Compound & Symmetry & System & measured & Functional & Remark & Result \\
\hline
Co3PdGeSi3 & R3 & - & - & PBEsol & doubtful: it includes the strain energy of another functional's geometry & energy of formation -0.50 eV/atom \\
WZ GaAs & - & - & GaAs (F-43m): shear modulus = 46.6 GPa, Young's modulus = 116 GPa, Poisson's ratio = 0.25, longitudinal speed of sound = 5.24 km/s; GaAs (sphalerite, F-43m): Vickers hardness = 7.5 GPa (50 g load) & PET-MAD-S 1.6 (machine-learned potential) & - & shear modulus (Hill average) 40.28 GPa; Young's modulus (Hill average) 99.76 GPa; energy relative to the zinc blende structure 11.54 meV/atom; Poisson's ratio (Hill average) 0.238; Vickers hardness (empirical estimate) 6.082 GPa; longitudinal speed of sound in a polycrystal 4.722 km/s \\
WGeSi & I4mm & +2% biaxial strain in the (001) plane & - & LDA & - & density of states within about 0.2 eV of the Fermi level 0.170 states/eV per atom; mean Fermi velocity 4.525 10⁵ m/s \\
LiLaOS & P4/nmm & - & - & LDA & - & volume 16.5 Å³/atom \\
Al4Ga2N3Sb3 & P3m1 & at 1 GPa & - & rVV10 & - & volume 18.2 Å³/atom \\
TaYBa2F12 & C222 & -1% uniaxial strain along [010] & - & AM05 & doubtful & mean electron mass 6.87 m_e \\
CoFeB2 & P21/m & - & - & PBE & - & lattice constant a 3.960 Å; lattice constant b 3.009 Å; lattice constant c 5.273 Å; density 7.211 g/cm³; mean distance to the nearest neighbour 1.959 Å; β of the conventional cell 90.71 ° \\
HfSiO4 & Cmmm & on the lattice of GeSiO4 & unstrained HfSiO4 (amorphous): band gap = 6.0 eV & PBE & - & theoretical band gap 1.89 eV \\
Na2GeSnO4 & P-6m2 & - & - & MACE-MPA-0 (machine-learned potential) & - & energy of formation -1.42 eV/atom \\
Cu2CdTiS4 & I-42m & -2.25% biaxial strain in the (110) plane & - & PET-MAD-S 1.6 (machine-learned potential) & - & volume 19.6 Å³/atom \\
Ni3CoSi8 & Pm-3m & - & - & PBE & - & theoretical band gap 0.00 eV \\
Ni2GeSi & Cm & - & - & rev-vdW-DF2 & doubtful: it includes the strain energy of another functional's geometry & energy of formation -0.38 eV/atom \\
BeZrSi & P63/mmc & -1% biaxial strain in the (11-20) plane & - & PBEsol & - & strain normal to the (11-20) plane 0.451 % \\
GaAlNSb & P3m1 & - & - & PBEsol & - & density of states within about 0.2 eV of the Fermi level 0.262 states/eV per atom \\
AlInSb2 & I-42d & +3% biaxial strain in the (001) plane & - & PBEsol & - & lowest optical phonon at the zone centre (negative if imaginary) 46.16 cm⁻¹ \\
SnSi11 & R3 & +4.5% biaxial strain in the (0001) plane & - & LDA & - & energy relative to the unstrained cell 51.42 meV/atom; mean in-plane stress, positive in tension 8.161 GPa \\
Pt2YSi2 & P4/nmm & - & - & PBE & - & lattice constant a 4.199 Å; lattice constant c 9.872 Å; density 10.21 g/cm³; mean distance to the nearest neighbour 2.579 Å \\
AlCoIrTi & P4mm & - & - & PBEsol & without LO-TO splitting & top optical phonon 417 cm-1 \\
MnFeIrNi5 & Pmm2 & - & - & BLYP & - & density of states within about 0.2 eV of the Fermi level 1.091 states/eV per atom; spin polarisation near the Fermi level 1.80 %; largest spin moment on one atom 2.973 μB \\
Na2KAsO4 & I-42m & - & - & PBE+D3(BJ) & doubtful: it includes the strain energy of another functional's geometry & energy of formation -1.76 eV/atom \\
SnGeBi4Te8 & - & sheet, +2% uniaxial strain along a shortest lattice vector, other dimensions held & - & PBEsol & - & mean distance to the nearest neighbour 3.026 Å; height between the outermost atoms 10.96 Å; shortest distance from Te to its first shell of neighbours 2.996 Å; longest distance from Te to its first shell of neighbours 3.283 Å \\
MoNbSe3Te & P3m1 & - & - & r2SCAN+rVV10 & - & energy of formation -0.71 eV/atom \\
Li2MnCoO3 & P212121 & - & - & PBE+U & - & lattice constant a 5.985 Å; lattice constant b 6.022 Å; lattice constant c 8.495 Å \\
In4Ni & I4/mmm & - & - & PET-OMat-S (machine-learned potential) & - & energy of formation 0.00 eV/atom \\